compound & space group & system & experiment & theory & remark & result \\
\hline
tetragonal LaOCl & P4/nmm & - & - & GW (G₀W₀@PBEsol) & - & calculated band gap 6.8 eV \\
GaSb & Pa-3 & under an applied pressure of 2 GPa & - & PBE+D3 & - & density of states within about 0.4 eV of the Fermi level 0.166 states/eV per atom \\
Ag4HfS4 & I-42m & - & - & HSE06 hybrid DFT & - & calculated band gap 2.2 eV \\
Ba2SrTi3O9 & P4mm & - & - & DFT (PBEsol) & - & volume 12 Å³ per atom \\
RhCuAl4 & P4/mmm & - & - & MACE-MPA-0 (machine-learned potential) & - & bulk modulus 111 GPa \\
MgZn5O6 & Cm & (001) in-plane biaxial strain of -2.25% & - & DFT (PBE) & - & electron effective mass 0.19 electron masses \\
Mg3Ag2S4 & P-43m & - & - & DFT (PBEsol) & without LO-TO splitting & highest zone-center phonon 329 cm⁻¹ \\
Cs4SnWCl12 & P4/mmm & - & - & DFT (PBEsol) & - & density 3.901 g/cm³; mean distance to the nearest neighbour 2.678 Å; lattice constant a 7.226 Å; lattice constant c 10.27 Å; mean distance from the W site to its 6 nearest neighbours 2.364 Å \\
TiCo6Si6 & P6/mmm & on the lattice of TiCo6Ge6 & - & DFT (PBEsol) & - & density of states within about 0.4 eV of the Fermi level 0.761 states/eV per atom; spin polarisation near the Fermi level -1.30 %; largest spin moment on one atom 0.241 μB \\
Mn4Ir3RhSi4 & Pm & - & - & DFT (PBE) & - & lattice constant a 6.022 Å; lattice constant b 3.849 Å; lattice constant c 7.241 Å; density 10.01 g/cm³; mean distance to the nearest neighbour 2.441 Å; β of the conventional cell 90.02 ° \\
calcite-type FeCO3 & - & (0001) in-plane biaxial strain of -1.6% & unstrained FeCO3 (R-3c): volume = 9.76 Å³/atom (diffraction) & DFT (PBEsol) & - & volume 9 Å³ per atom \\
GeZrO3 & Amm2 & - & - & HSE06@PBE & - & calculated band gap 3.5 eV \\
Si3Ge5 & Pm & +1% biaxial strain in the (010) plane & - & GFN1-xTB (tight binding) & - & volume 24 Å³ per atom \\
Zr4PtZn & C2/m & ε = +3% along [100], all other strain components zero & - & DFT (PBEsol) & - & density of states within about 0.2 eV of the Fermi level 0.721 states/eV per atom; energy relative to the unstrained cell 8.357 meV/atom; uniaxial stress, positive in tension 4.506 GPa \\
Ta2Nb2CN3 & Cm & - & - & DFT (PBE) & - & formation energy -0.9 eV per atom \\
LuYSc2O6 & P4/mmm & - & - & DFT (PBEsol) & doubtful & hole mass (harmonic mean over directions) 0.867 m_e \\
Zn5S2Se3 & I-4m2 & - & - & PBE+D3(BJ) & - & hole mass (harmonic mean over directions) 0.284 m_e \\
BaMnSn2 & I4/mmm & - & - & r2SCAN meta-GGA & - & density of states within about 0.2 eV of the Fermi level 0.706 states/eV per atom; largest spin moment on one atom 3.850 μB \\
ordered Ge0.25Si0.75O2 & C2/m & (100) in-plane biaxial strain of +1.5% & - & SevenNet-l3i5 (machine-learned potential) & - & energy relative to the unstrained cell 6.023 meV/atom; mean in-plane stress, positive in tension 7.648 GPa \\
spinel Ni2GeO4 & - & (001) in-plane biaxial strain of -0.8% & - & rigid-ion Morse (force field) & - & volume 10 Å³ per atom \\
Bi2Sb2As3Br3 & Cm & uniaxial strain ∥ [010]: -1.2% & - & PBE+D3(BJ) & - & longest distance from Bi to its first shell of neighbours 2.982 Å; mean transverse strain 0.487 % \\
GaP & - & - & bulk modulus = 89 GPa (cubic) & DFT (PBE) & - & bulk modulus 77 GPa \\
Ni9Al3C & P4/mmm & -1.2% biaxial strain in the (001) plane & - & DFT (PBE) & - & lattice constant a 3.664 Å; lattice constant c 10.69 Å; density 7.188 g/cm³; mean distance to the nearest neighbour 2.235 Å; shortest distance from Ni to its first shell of neighbours 1.832 Å; longest distance from Ni to its first shell of neighbours 2.591 Å \\
tetragonal SrTiO3 & - & (001) in-plane biaxial strain of -3% & - & DFT-LDA & - & hole mass (harmonic mean over directions) 4.375 m_e; energy relative to the unstrained cell 24.68 meV/atom; mean in-plane stress, positive in tension -11.80 GPa \\
HfVS4 & - & two-dimensional structure & - & DFT (PBE) & - & magnetic moment 0.2 μB per atom \\
Pb2RuSnO6 & P4/mmm & - & - & DFT (PBE) & - & density of states within about 0.2 eV of the Fermi level 0.344 states/eV per atom; spin polarisation near the Fermi level -7.46 %; largest spin moment on one atom 1.053 μB \\
L11 NiCu & R-3m & uniaxial strain ∥ [1-100]: -1.6% & - & DFT (PBEsol) & - & mean Fermi velocity 3.530 10⁵ m/s; energy relative to the unstrained cell 2.224 meV/atom; uniaxial stress, positive in tension -3.887 GPa \\
Al4PSbAs2 & I-4 & +1.6% biaxial strain in the (110) plane & - & GFN1-xTB (tight binding) & - & energy relative to the unstrained cell 4.397 meV/atom; mean in-plane stress, positive in tension 1.948 GPa \\
ZrSnS4 & - & two-dimensional structure & - & HSE06 hybrid DFT & - & calculated smallest direct gap 1.841 eV \\
W2CuAl5 & P4/mmm & +1.6% biaxial strain in the (110) plane & - & SCAN & doubtful & density of states within about 0.2 eV of the Fermi level 0.102 states/eV per atom \\
InGa4ScN6 & Cm & - & - & GFN1-xTB (tight binding) & - & shear modulus (Hill average) 36.12 GPa; Young's modulus (Hill average) 96.59 GPa; Poisson's ratio (Hill average) 0.337; longitudinal speed of sound in a polycrystal 5.059 km/s; transverse speed of sound in a polycrystal 2.509 km/s; elastic Debye temperature 360.2 K \\
Ta5NbN6 & Cm & - & - & PET-MAD-S 1.6 (machine-learned potential) & without LO-TO splitting & highest zone-center phonon 701 cm⁻¹ \\